DFT results

Within PBEsol, zinc-blende BAs (+1.5% [001] uniaxial strain) is found to have an atomic volume of 13.8 A^3/atom. In the lab, unstrained BAs (F-43m) shows a volume of 13.63 Å³/atom (diffraction). GaAl2B2N5 [Imm2] was studied in r²SCAN, where its me* equals 0.42 m0. Lu2RhNi [P4/mmm] was studied in HSE06, where its bulk elastic modulus equals 111 GPa. Within LDA, Ag3Sb [Pmmn] is found to have an average DOS within approximately ±0.2 eV of the Fermi level of 0.243 states/eV per atom. Within r²SCAN, Ag2CdPbS2Se2 [Fmm2] is found to have an a-axis length of 8.318 Å, a b lattice parameter of 8.535 Å, a cell parameter along the c axis of 12.17 Å, a ρ of 5.822 g/cc and an average nearest-neighbor distance ⟨dNN⟩ of 2.564 Å. PdNi2Ge4 [R-3m] ((0001) in-plane biaxial strain of +3%) was studied in PBEsol, where its lowest zone-centre optic mode frequency (negative when imaginary) equals 63.65 cm^-1. BaCa5HfO8 [Immm] was studied in PBEsol, where its one-third of the trace of the high-frequency dielectric tensor equals 3.766 and its polarization-averaged long-wavelength refractive index equals 1.941. Mg2YSi2 [P4/mmm] (-0.8% biaxial strain in the (001) plane) was studied in PBEsol, where its lowest zone-centre optic mode frequency (negative when imaginary) equals 152.1 cm^-1. Within PBEsol, PtAu3 [P4/mmm] (remark: without LO-TO splitting) is found to have a maximum zone-center phonon frequency (no LO-TO splitting) of 167 cm^-1. Ga2Al2As3Bi [Cmm2] was studied in LDA, where its lowest zone-centre optic mode frequency (negative when imaginary) equals 54.57 cm^-1. rutile RuO2 was studied in PET-OMAD-S (machine-learned potential), where its atomic volume equals 10.3 A^3/atom. As measured, it has a volume of 10.45 Å³/atom (diffraction). Zn3CoN [P4/mmm] was studied in PBEsol+DMFT, where its largest long-lived d-shell local moment in the paramagnetic state equals 0.410 μ_B, its largest instantaneous d-shell moment m_inst equals 1.451 μ_B and its quasiparticle mass renormalisation equals 1.599. Ba4BiAsO8 [Cmmm] (-0.75% [100] uniaxial strain) was studied in MACE-MPA-0 (machine-learned potential), where its atomic volume equals 17.4 A^3/atom. CsRb2AsF6 [R3] was studied in r²SCAN (remark: without LO-TO splitting), where its maximum zone-center phonon frequency (no LO-TO splitting) equals 497 cm^-1. Within r2SCAN+rVV10, Sn2Ge2SSe3 [Pm] ((001) in-plane biaxial strain of +3%) is found to have an a-axis length of 4.673 Å, a b lattice parameter of 4.034 Å, a cell parameter along the c axis of 10.96 Å, a ρ of 5.240 g/cc, an average nearest-neighbor distance ⟨dNN⟩ of 2.607 Å and a minimum first-shell distance around Sn of 2.617 Å. Au2AgGa2 [P-3m1] was studied in LAK, where its average DOS within approximately ±0.2 eV of the Fermi level equals 0.254 states/eV per atom. Li2SiSSe2 [Cmc2_1] (with the lattice vectors of Li2GeSSe2) was studied in PBEsol (remark: without LO-TO splitting), where its maximum zone-center phonon frequency (no LO-TO splitting) equals 466 cm^-1. ScAgSe2 [P-42_1m] was studied in PET-OMAD-S (machine-learned potential), where its C44 equals 38.90 GPa, its ν (Hill average) equals 0.282, its longitudinal wave velocity of the polycrystalline aggregate equals 4.102 km/s, its transverse elastic wave velocity in the polycrystal equals 2.259 km/s and its θD from the mean sound velocity equals 272.3 K. Within PBEsol, AgCuSc2Se4 [I-42m] (uniaxial ε_[001] = +1.5%, ε⊥ = 0) is found to have a lowest zone-centre optic mode frequency (negative when imaginary) of 16.31 cm^-1, a one-third of the trace of the high-frequency dielectric tensor of 8.321 and a polarization-averaged long-wavelength refractive index of 2.885. Within PBEsol, Y2Ir3Cu [R-3m] is found to have an in-plane ρ0 × λ (⊥ c) of 11.70 10⁻¹⁶ Ω m², a ρ × λ parallel to the c axis of 12.08 10⁻¹⁶ Ω m², a ν (Hill average) of 0.327, a longitudinal wave velocity of the polycrystalline aggregate of 4.635 km/s, a transverse elastic wave velocity in the polycrystal of 2.352 km/s and a θD from the mean sound velocity of 305.1 K. Re2Al [I4/mmm] was studied in PBEsol, where its lowest zone-centre optic mode frequency (negative when imaginary) equals 209.3 cm^-1, its phonon-limited in-plane resistivity ρab at 300 K equals 12.04 μΩ·cm, its c-axis electron-phonon resistivity at 300 K equals 20.32 μΩ·cm, its λ equals 0.346 and its conduction-electron mean free path at 300 K equals 10.88 nm. In3Ga2P2Sb3 [R3m] was studied in PBEsol, where its atomic volume equals 28.5 A^3/atom. Zn2Sb [P6_3/mmc] was studied in PBEsol, where its ρ × λ parallel to the c axis equals 6.678 10⁻¹⁶ Ω m². C4O6 [P2_1/c] was studied in HSE06+D3(BJ), where its atomic volume equals 11.9 A^3/atom. Within r²SCAN, Mg4ZnS2Se3 [Imm2] ((001) in-plane biaxial strain of +0.75%) is found to have an atomic volume of 24.2 A^3/atom. Within PET-OMat-S (machine-learned potential), Ni2Al3 [I4/mmm] is found to have a lowest zone-centre optic mode frequency (negative when imaginary) of 146.3 cm^-1. CsHO [Cmc21] (on the lattice of RbHO) was studied in PBEsol, where its calculated Eg^dir equals 3.703 eV. Within LDA, SrOBr [C2/m] (3 GPa) is found to have a lowest zone-centre optic mode frequency (negative when imaginary) of 89.70 cm^-1. Na2BaSrAs2 [P-4m2] was studied in PET-OMAD-S (machine-learned potential) (remark: without LO-TO splitting), where its maximum zone-center phonon frequency (no LO-TO splitting) equals 170 cm^-1. Within HSE06, LaRh2GeP [I4mm] is found to have an atomic volume of 17.3 A^3/atom. zinc-blende GaAs (+2.4% [111] uniaxial strain) was studied in SG4 (remark: without LO-TO splitting), where its maximum zone-center phonon frequency (no LO-TO splitting) equals 262 cm^-1. Experiment gives unstrained GaAs (F-43m) a highest zone-centre phonon of 268.2 cm⁻¹ (far-infrared ellipsometry). Within mBJ, BaTa2O6 [P-31m] is found to have a reciprocal of the direction-averaged inverse hole effective mass of 1.341 m0.